C13: calculated and measured

α-MnAs (P63/mmc). In the lab it is 14 GPa (single crystal, inverted from compliances measured by Dörfler and Bärner). Calculations give 38 GPa with r2SCAN.

wulfenite (PbMoO4) (I41/a). Measurements give 52.8 GPa (single crystal). Calculations give 51.6 GPa with PBE0, 54 GPa with PBEsol, 48.1 GPa with PBE, 59.8 GPa with LDA and 50.9 GPa with HSE06.

tetragonal Mo5Si3 (I4/mcm). Experiment gives 140 GPa (single crystal). Calculations give 152 GPa with r2SCAN.

hexagonal NbSi2. Measurements give 88.3 GPa (single crystal, resonant ultrasound spectroscopy). Calculations give 90.86 GPa with PET-OMAD-S (machine-learned potential), 82.79 GPa with PBEsol, 93.17 GPa with PET-OMat-S (machine-learned potential), 81.81 GPa with r2SCAN and 77.91 GPa with PBE.

siderite (FeCO3) (R-3c). In the lab it is 75 GPa (by Brillouin spectroscopy). Calculations give 75.7 GPa with PBE0, 82.1 GPa with PBEsol, 74.7 GPa with HSE06, 81.5 GPa with r2SCAN and 67.9 GPa with PBE.

hexagonal ReB2 (P63/mmc). Experiment gives 185 GPa (295 K, resonant ultrasound spectroscopy). Calculations give 140 GPa with LDA, 124 GPa with PBE, 125 GPa with PBE0, 126 GPa with r2SCAN and 133 GPa with PBEsol.

C14 Laves phase MgZn2. Measurements give 27.43 GPa. Calculations give 35 GPa with r2SCAN.

wurtzite GaN. Experiment gives 106 GPa (single crystal, 300 K) and 108 GPa (wurtzite). Calculations give 97.4 GPa with PBE0, 91.68 GPa with HSE06, 100.4 GPa with LDA, 78.22 GPa with PBE and 94.46 GPa with r2SCAN.

beta-AgI (P63mc). Experiment gives 19.6 GPa (wurtzite, 298 K). Calculations give 34.1 GPa with LDA, 20.5 GPa with PBE0, 20.1 GPa with HSE06, 25.59 GPa with MACE-MPA-0+D3(BJ) (machine-learned potential) and 24.1 GPa with r2SCAN.

alpha-NbO2 (I41/a). Measurements give 171 GPa (low-temperature phase (distorted rutile), single crystal, low temperature) and 173 GPa (295 K, ultrasonic velocities). Calculations give 176 GPa with PBE0, 158 GPa with PBE, 176 GPa with r2SCAN, 176 GPa with HSE06 and 194 GPa with LDA.

face-centered tetragonal In. Experiment gives 41 GPa (tetragonal, In type), 40.51 GPa (tetragonal) and 41.51 GPa (bct, single crystal, 300 K). Calculations give 46.85 GPa with LDA, 40.51 GPa with r2SCAN, 31.09 GPa with PET-OMat-S (machine-learned potential), 33.59 GPa with PBE and 43.09 GPa with PBEsol.

omega-Ti. Experiment gives 60.8 GPa (300 K, measured polycrystal stiffness). Calculations give 58.3 GPa with PBEsol, 66.56 GPa with LDA, 62.69 GPa with MEAM (force field), 51.54 GPa with PBE and 52.48 GPa with r2SCAN.